First-principles data

ordered Cd0.25Zn0.75S (P-43m), constrained to the CdZn3Se4 lattice by r2SCAN0 => computed smallest direct gap 3.413 eV [experimental value: Cd0.25Zn0.75S (alloy, P63mc): band gap 3.2 eV (film, optical absorption)]
InGa2N3 (I-4m2), under biaxial strain of -1% in the (001) plane by PBEsol => energy relative to the unstrained cell 1.760 meV/atom, mean in-plane stress, positive in tension -2.167 GPa
AlBN2 (Cm), biaxially strained by +1% in the (001) plane, cell otherwise fixed by PW91 (remark: doubtful) => hole mass (harmonic mean over directions) 0.983 m_e
layered Li2MnO3, pressure: 3 GPa by LDA => lattice constant a 4.801 Å, lattice constant b 8.303 Å, lattice constant c 4.862 Å, density 4.245 g/cm³, mean distance to the nearest neighbour 1.907 Å, shortest distance from Mn to its first shell of neighbours 1.868 Å [experimental value: Li2MnO3 (C2/m): a = 4.938, b = 8.542, c = 5.032 Å (synchrotron powder XRD, on the paper's own axes); Li2MnO3 (monoclinic, C2/m) at ambient pressure: density 3.9 g/cm³]
SnSi11 (C222), under biaxial strain of -1.6% in the (001) plane by r2SCAN => longest distance from Sn to its first shell of neighbours 2.836 Å, strain normal to the (001) plane 0.821 %
Bi2InGaO6 (P-6m2) by PBEsol => hole mass (harmonic mean over directions) 1.321 m_e
ordered In0.5Ga0.5Bi (P3m1), constrained to the InGaSb2 lattice by PBE => density of states within about 0.2 eV of the Fermi level 0.087 states/eV per atom
ordered In0.75Al0.25 (P4/mmm) by optB86b-vdW => computed band gap 0.00 eV
Mn6PtNi5 (P2/m), biaxially strained by -3.6% in the (010) plane, cell otherwise fixed by PBE => computed band gap 0.00 eV
Cs2RbI3 (I4/mmm), under uniaxial strain of +3% in the [001] direction by PBE => energy relative to the unstrained cell 2.730 meV/atom, uniaxial stress, positive in tension 0.459 GPa
ordered Hf0.5Ti0.5B (Pmc21), under uniaxial strain of -1% in the [100] direction by PET-MAD-S 1.6 (machine-learned potential) => volume 11.7 Å³/atom
Ni3Al2TiO8 (Pmc21) by PBE+U => formation energy -2.41 eV/atom